DFT results

Task: estimate the r2SCAN meta-GGA result for CdCs2S2 [No. 72] (biaxially strained by -0.8% in the (010) plane).
Answer: volume 35 Å3/atom

Q: What does MACE-MPA-0 (machine-learned potential) give for Ag2CaSnCl6 [R3]?
A: The arithmetic mean of the Voigt and Reuss shear moduli is 6.42 GPa, the E_Hill is 18.05 GPa, the elastic constant C11 is 43.36 GPa, the elastic constant C12 is 28.00 GPa, the elastic constant C13 is 26.60 GPa and the elastic constant C33 is 40.19 GPa.

Q: What does DFT (PBEsol) give for GaMnSn [No. 107] (remark: not the ground state)?
A: The magnetic moment per atom is 0.5 μB per atom.

Q: What does DFT (PBEsol) give for Ag3Si2Sr [No. 191]?
A: The incompressibility is 81 GPa.

Q: What does HISS give for chalcopyrite BCuS2 (-1% [110] uniaxial strain)?
A: The calculated Eg is 3.3 eV.
Experiment gives BCuS2 (I-42d) an optical gap of 3.61 eV (at an unstated temperature, by diffuse reflectance, on a powder).

Task: estimate the GFN1-xTB (tight binding) result for AlAsIn2P2 [No. 119].
Answer: elastic constant C44 26.40 GPa, Poisson's ratio (Hill) 0.345, empirically estimated Vickers hardness 3.419 GPa, vL (polycrystal) 4.668 km/s, S-wave velocity of the polycrystalline material 2.269 km/s and θD from elastic constants 260.4 K

Task: estimate the DFT (PBEsol) result for CuSSeTl [No. 24].
Answer: volume 23 Å3/atom

Task: estimate the HSE06 hybrid DFT result for CuSiP2 [I-42d] (on the lattice of CuGeP2) (remark: without LO-TO splitting).
Answer: highest-frequency Γ mode without LO–TO splitting 449 cm⁻¹

Task: estimate the B3LYP+SOC result for AlHPRb [No. 186] (biaxially strained by +1.5% in the (0001) plane).
Answer: calculated Eg 3.5 eV

Q: What does HSE06 hybrid DFT give for Ga3Sc4Si5 [No. 8]?
A: The DOS within ~0.4 eV of EF is 0.367 states/eV per atom.

Q: What does DFT (PBEsol) give for Ni3S2 [No. 155]?
A: The lowest ω_opt(Γ) (< 0 if imaginary) is 195.6 cm⁻¹.

Q: What does HSE06 hybrid DFT give for Mo2N5Nb3 [No. 187]?
A: The DOS within ~0.2 eV of EF is 0.318 states/eV per atom.